Q: What does GGA-PBE give for Mg2C2O3S3 in C2, No. 5?
A: The cell parameter a is 8.116 angstrom, the b-axis lattice constant is 7.839 angstrom, the c is 5.845 angstrom, the density ρ is 1.941 g/cm^3, the mean nearest-neighbour distance is 1.557 angstrom and the lattice parameter β (conventional cell) is 93.93 degrees.

Q: What does optB88-vdW give for Au2Ga2SSe3 in P3m1, No. 156 (remark: doubtful: it includes the strain energy of another functional's geometry)?
A: The formation energy from the elements is -0.1 eV atom⁻¹.

Task: estimate the GGA-PBE result for GaAl3N4 in P3m1.
Answer: cell volume per atom 11 Å^3/atom

Task: estimate the r²SCAN result for rubidium hydroxide (RbOH) in Cmcm, No. 63.
Answer: longest center-to-vertex distance in the Rb coordination polyhedron 3.201 angstrom

Task: estimate the GGA-PBEsol result for tetragonal perovskite SRO in I4/mcm, No. 140 (-3% (001) biaxial strain, out-of-plane dimension fixed).
Answer: calculated energy band gap 0.0 eV
Experimentally, unstrained SrRuO3 (Pnma) has a band gap of 0 eV (a metal, no gap).

Task: estimate the r²SCAN result for C15 yttrium dialuminide.
Answer: lowest Γ-point phonon frequency excluding acoustic modes (imaginary reported as negative) 165.3 cm-1

Task: estimate the GGA-PBEsol result for Ba3Pb3Ta4S16 in C2/m, No. 12.
Answer: cell volume per atom 27 Å^3/atom

Task: estimate the GGA-PBEsol result for MgZnSi2O6 in R3, No. 146.
Answer: calculated minimum vertical band gap 4.358 eV

Q: What does optB88-vdW give for Pb4C3Ge in Cm?
A: The cell volume per atom is 22 Å^3/atom.

Q: What does RPBE give for Ca3AsSb in Pmm2, No. 25?
A: The calculated energy band gap is 0.8 eV.

Q: What does GGA-PBEsol give for Cd6S3Se2Te in Cm, No. 8?
A: The formation energy from the elements is -0.5 eV atom⁻¹.

Task: estimate the PBE+D3(BJ) result for cubic zinc telluride.
Answer: calculated energy band gap 1.3 eV
In the lab, it shows a band gap of 2.26 eV (bulk).

Q: What does GGA-PBE give for Ba2Mn2Sb2O in P63/mmc (-1% uniaxial strain along [0001])?
A: The cell volume per atom is 28 Å^3/atom.
In the lab, unstrained Ba2Mn2Sb2O (P63/mmc) shows a volume of 27.50 Å³/atom (diffraction).

Q: What does GGA-PBEsol give for Pd5NiGe3 in Amm2, No. 38 (uniaxial strain ε = +1.2% along [010])?
A: The cell parameter a is 3.415 angstrom, the b-axis lattice constant is 11.55 angstrom, the c is 6.512 angstrom, the density ρ is 10.46 g/cm^3, the mean nearest-neighbour distance is 2.459 angstrom and the shortest Ge–neighbor distance in the first coordination shell is 2.375 angstrom.

Q: What does MACE-MPA-0 (machine-learned potential) give for KRbPb2O3 in R-3m?
A: The C44 is 6.14 GPa, the ν_VRH is 0.210, the polycrystalline P-wave velocity is 2.473 km/s, the S-wave velocity of the polycrystalline material is 1.498 km/s and the Debye characteristic temperature from elastic data is 166.4 K.

Task: estimate the GW (G0W0 from LDA) result for CsSnBrI2 perovskite in P4/mmm, No. 123.
Answer: calculated minimum vertical band gap 0.949 eV
As measured, CsSnBrI2 (alloy, Pm-3m) has a band gap of 1.41 eV (film, 295 K, diffuse reflectance).